According to rev-vdW-DF2, Al2SnSi3O11 (P1) has a formation energy of -2.7 eV/atom.
According to DFT (LDA), PdCoAs (Pnma) (remark: without LO-TO splitting) has a highest zone-center phonon of 322 cm-1.
According to hybrid DFT (HSE06), Cu2Ni (Cmcm) has a volume of 11 Å³/atom.
At the hybrid DFT (HSE06) level, InCuSe2 (R-3m) (+3% biaxial strain in the (0001) plane) shows a computed band gap of 0.0 eV. In experiments on unstrained InCuSe2 (phase not stated), the band gap is 1.04 eV (bulk).
At the r2SCAN+rVV10 level, In2B2N3As (P3m1) shows a volume of 13 Å³/atom.
At the hybrid DFT (HSE06) level, CuRb2BrCl2I (Amm2) (remark: not the ground state) shows a computed band gap of 1.9 eV.
At the BEEF-vdW level, NbZr4CN4 (R3m) (+2.4% biaxial strain in the (0001) plane) (remark: doubtful: the k-mesh, or the interpolation on it, may be too coarse) shows a density of states within about 0.2 eV of the Fermi level of 0.348 states/eV per atom.
At the DFT (r2SCAN) level, Cu6AuSn (P-6m2) shows a density of 10.73 g/cm³, a mean distance to the nearest neighbour of 2.589 Å, a lattice constant a of 5.355 Å, a lattice constant c of 4.342 Å and a mean distance from the Au site to its 12 nearest neighbours of 2.690 Å.
According to hybrid DFT (HSE06), SnZrSc6O2 (Cm) has a density of states within about 0.2 eV of the Fermi level of 0.647 states/eV per atom.
At the MVS level, WSiO4 (Pmmm) (Pmm2 order with 50% unlike pairs) (remark: doubtful: a label or description may not fit the structure that was computed) shows a computed band gap of 0.0 eV.
At the SCAN+rVV10 level, Cu2GaYO2Se2 (P4mm) shows a density of states within about 0.2 eV of the Fermi level of 0.269 states/eV per atom.
According to DFT (PBEsol), Al5InP6 (C222) (-2.25% biaxial strain in the (001) plane) has a volume of 21 Å³/atom.
At the HSE06+BSE level, GaCa2BaO4F (I4/mcm) (-3% biaxial strain in the (001) plane) shows a refractive index at 589 nm with excitons of 1.960.
At the AM05 level, MgLaNi2Bi2 (P-3m1) (remark: doubtful: it includes the strain energy of another functional's geometry) shows a formation energy of -0.4 eV/atom.
According to DFT (PBEsol), BeAs2 (C2/c) (+1.6% biaxial strain in the (001) plane, other dimensions held) has an energy relative to the unstrained cell of 5.135 meV/atom and a mean in-plane stress, positive in tension of 2.680 GPa.
According to DFT (PBEsol), BiCsS2 (R3m) has an electron effective mass of 0.22 m_e.
At the hybrid DFT (HSE06) level, HgCsNO3Cl2 (P6_3/mmc) (+1% biaxial strain in the (10-10) plane, other dimensions held) shows a computed smallest direct gap of 4.582 eV, an energy relative to the unstrained cell of 0.059 meV/atom and a mean in-plane stress, positive in tension of 0.223 GPa. In the lab, unstrained HgCsNO3Cl2 (P63/mmc) shows a band gap of 3.1 eV.
At the DFT (PBEsol) level, Ni3Pd2Fe2 (C2/m) (-0.8% biaxial strain in the (001) plane) shows a longest distance from Fe to its first shell of neighbours of 2.673 Å and a strain normal to the (001) plane of 0.859 %.
According to PET-OMat-S (machine-learned potential), Ag4S3 (I4_1/amd) (remark: without LO-TO splitting) has a highest zone-center phonon of 339 cm-1.
At the SevenNet-0 (machine-learned potential) level, AlGaInSb3 (Cm) shows an elastic Debye temperature of 176.9 K.
At the PET-OMat-S (machine-learned potential) level, Mn3Fe3PtCo (P4mm) shows a shear modulus (Hill average) of 76.95 GPa, a Young's modulus (Hill average) of 183.1 GPa, an elastic constant C11 of 144.2 GPa, an elastic constant C12 of 67.52 GPa, an elastic constant C13 of 74.17 GPa and an elastic constant C33 of 169.5 GPa.
According to PET-OMat-S (machine-learned potential), IrCr9 (C2/m) has a formation energy of 0.0 eV/atom.
According to DFT (r2SCAN), SrMoO3 (Imma) (+1.6% biaxial strain in the (001) plane) has a longest distance from Sr to its first shell of neighbours of 2.852 Å and a strain normal to the (001) plane of -1.462 %.
At the vdW-DF-cx level, Ag2HgGeSe2Te2 (P1) (P1 order with 50% unlike pairs) (remark: doubtful: it includes the strain energy of another functional's geometry) shows an energy relative to the C2 order of 62.14 meV/atom.